compound, space group, case, theory, remark, result, observed
Ta8Nb2Pt, "C2/m, No. 12", -, LAK, -, "near-Fermi-level density of states (DOS, window half-width ≈ 0.4 eV) 0.851 states/eV per atom", -
MoPdTe4, "P2_1/c, No. 14", -, optB88-vdW, -, "near-Fermi-level density of states (DOS, window half-width ≈ 0.4 eV) 0.653 states/eV per atom", -
Ba2CoCuN2, Pmmm, -, DFT-LDA, -, "near-Fermi-level density of states (DOS, window half-width ≈ 0.4 eV) 0.660 states/eV per atom; largest atomic spin magnetic moment 0.689 μB", -
Au3Ga3S3Te2Se, "Cm, No. 8", -, DFT (r2SCAN), -, "near-Fermi-level density of states (DOS, window half-width ≈ 0.4 eV) 0.216 states/eV per atom", -
NiPdCu4Zn6, I4/mmm, -, vdW-DF3-opt1, -, "near-Fermi-level density of states (DOS, window half-width ≈ 0.4 eV) 0.326 states/eV per atom", -
ScCu2O4, "I4_1/a, No. 88", -, hybrid DFT (HSE06), -, "near-Fermi-level density of states (DOS, window half-width ≈ 0.4 eV) 0.139 states/eV per atom; spin polarization P close to the Fermi level 100 %; largest atomic spin magnetic moment 0.473 μB", -
PtSbS, "P2_13, No. 198", at a pressure of 6 GPa, hybrid DFT (HSE06), -, "near-Fermi-level density of states (DOS, window half-width ≈ 0.4 eV) 0.323 states/eV per atom", -
ordered WFe3Si0.5Ge1.5, "I4mm, No. 107", (001)-plane biaxial strain: +2.4%, MVS, -, "near-Fermi-level density of states (DOS, window half-width ≈ 0.4 eV) 0.689 states/eV per atom", -
MnCuSi, "Cm, No. 8", -, hybrid DFT (HSE06), -, "near-Fermi-level density of states (DOS, window half-width ≈ 0.4 eV) 0.300 states/eV per atom; spin polarization P close to the Fermi level -14.73 %; largest atomic spin magnetic moment 3.377 μB", -
ReTe2, P-6m2, -, rev-vdW-DF2, -, "near-Fermi-level density of states (DOS, window half-width ≈ 0.4 eV) 0.772 states/eV per atom; elastic tensor component C11 80.62 GPa; elastic tensor component C12 83.83 GPa; elastic tensor component C13 22.08 GPa; elastic tensor component C33 29.33 GPa; elastic tensor component C44 17.02 GPa", -
Ta2VSnSe8, "P3m1, No. 156", -1% [11-20] uniaxial strain, DFT-LDA, -, "near-Fermi-level density of states (DOS, window half-width ≈ 0.4 eV) 0.534 states/eV per atom; spin polarization P close to the Fermi level 23.05 %; largest atomic spin magnetic moment 1.093 μB", -
Fe3CoPt4Ni4, Pmm2, +5.4% shear strain between [001] and [100], DFT (PBEsol), -, "near-Fermi-level density of states (DOS, window half-width ≈ 0.4 eV) 0.909 states/eV per atom; spin polarization P close to the Fermi level -50.22 %; largest atomic spin magnetic moment 2.981 μB; E_strained − E_unstrained 15.81 meV atom⁻¹; τ 7.597 GPa", -
Sc6As4TeS, C2/m, +2% uniaxial strain along [001], hybrid DFT (HSE06), -, "near-Fermi-level density of states (DOS, window half-width ≈ 0.4 eV) 0.287 states/eV per atom", -
AlB2Sb3, "P6_3mc, No. 186", -, DFT (r2SCAN), -, "near-Fermi-level density of states (DOS, window half-width ≈ 0.4 eV) 0.126 states/eV per atom", -
Pb7SiC4, "P3m1, No. 156", at a pressure of 2 GPa, MS-PBEl, -, "near-Fermi-level density of states (DOS, window half-width ≈ 0.4 eV) 0.306 states/eV per atom", -
TiMo3SSe7, "Cm, No. 8", at a pressure of 2 GPa, GFN1-xTB (tight binding), -, "near-Fermi-level density of states (DOS, window half-width ≈ 0.4 eV) 0.465 states/eV per atom", -
URuGa5, "P4/mmm, No. 123", +1.6% [001] uniaxial strain, DFT (PBEsol), -, "near-Fermi-level density of states (DOS, window half-width ≈ 0.4 eV) 0.853 states/eV per atom; largest atomic spin magnetic moment 1.669 μB; E_strained − E_unstrained 1.575 meV atom⁻¹; σ_uniaxial (tensile > 0) 1.773 GPa", -
PbCuAsS4, "I-4, No. 82", "I-4 chemical order, 33% hetero-pairs", DFT (PBEsol), -, "near-Fermi-level density of states (DOS, window half-width ≈ 0.4 eV) 0.492 states/eV per atom; energy difference ΔE with respect to the I-4 arrangement having 100% dissimilar-atom pairs 74.03 meV atom⁻¹", -
VMo3S7Se, "Cm, No. 8", "uniaxial ε_[001] = -3%, ε⊥ = 0", HSE06+D3(BJ), -, "near-Fermi-level density of states (DOS, window half-width ≈ 0.4 eV) 0.199 states/eV per atom; E_strained − E_unstrained 12.45 meV atom⁻¹; σ_uniaxial (tensile > 0) -8.149 GPa", -
YIrAgAl5, "C2/m, No. 12", -2% [010] uniaxial strain, DFT (r2SCAN), -, "near-Fermi-level density of states (DOS, window half-width ≈ 0.4 eV) 0.312 states/eV per atom; E_strained − E_unstrained 2.985 meV atom⁻¹; σ_uniaxial (tensile > 0) -2.777 GPa", -
SbGaN2, "P-3m1, No. 164", in the AlGaN2 lattice, DFT-LDA, -, "near-Fermi-level density of states (DOS, window half-width ≈ 0.4 eV) 0.145 states/eV per atom", -
Zr4HfAlN6, C2/m, -0.5% biaxial strain in the (001) plane, hybrid DFT (HSE06), -, "near-Fermi-level density of states (DOS, window half-width ≈ 0.4 eV) 0.208 states/eV per atom; E_strained − E_unstrained 0.806 meV atom⁻¹; average in-plane normal stress (+ tensile, − compressive) -2.066 GPa", -
CoGa2O6, "Pnnm, No. 58", -, DFT (PBEsol), -, "near-Fermi-level density of states (DOS, window half-width ≈ 0.4 eV) 0.508 states/eV per atom; spin polarization P close to the Fermi level -68.89 %; largest atomic spin magnetic moment 1.159 μB", -
UBi2, "Pnma, No. 62", -, DFT (PBEsol), -, "near-Fermi-level density of states (DOS, window half-width ≈ 0.4 eV) 2.400 states/eV per atom; spin polarization P close to the Fermi level 82.90 %; shear modulus (VRH average) 30.05 GPa; E_Hill 78.41 GPa; largest atomic spin magnetic moment 2.112 μB; Poisson's ratio (Hill) 0.305", UBi2 (P4/nmm): ordered moment 2.1 μB (for U)
VW3Se7Te, "P3m1, No. 156", -, DFT (PBEsol), -, "near-Fermi-level density of states (DOS, window half-width ≈ 0.4 eV) 0.192 states/eV per atom; spin polarization P close to the Fermi level -7.53 %; largest atomic spin magnetic moment 0.978 μB", -
YNi4B, "P6/mmm, No. 191", (0001)-plane biaxial strain: +0.5%, DFT-LDA, -, "near-Fermi-level density of states (DOS, window half-width ≈ 0.4 eV) 0.597 states/eV per atom", -
W2MoSiC4, "P3m1, No. 156", -, r2SCAN-L, -, "near-Fermi-level density of states (DOS, window half-width ≈ 0.4 eV) 0.521 states/eV per atom", -
Fe10CoPd, "C2/m, No. 12", +1% [010] uniaxial strain, DFT (PBEsol), -, "near-Fermi-level density of states (DOS, window half-width ≈ 0.4 eV) 0.853 states/eV per atom; spin polarization P close to the Fermi level -8.43 %; largest atomic spin magnetic moment 2.720 μB; E_strained − E_unstrained 0.507 meV atom⁻¹; σ_uniaxial (tensile > 0) 1.393 GPa", -
Au6ZnGa, Fmmm, -, DFT (r2SCAN), -, "near-Fermi-level density of states (DOS, window half-width ≈ 0.4 eV) 0.263 states/eV per atom", -
Ti4Mn2Ir4NiPtAl4, "I-42m, No. 121", -, HSE03, -, "near-Fermi-level density of states (DOS, window half-width ≈ 0.4 eV) 0.205 states/eV per atom", -
AuSnSb, "P-43m, No. 215", -, DFT (r2SCAN), doubtful, "near-Fermi-level density of states (DOS, window half-width ≈ 0.4 eV) 0.329 states/eV per atom; energy relative to the ordered F-43m structure 6.709 meV atom⁻¹", -
ordered Hf0.5Zr0.5Nb2MoC3, "Pm, No. 6", -, hybrid DFT (HSE06), -, "near-Fermi-level density of states (DOS, window half-width ≈ 0.4 eV) 0.239 states/eV per atom", -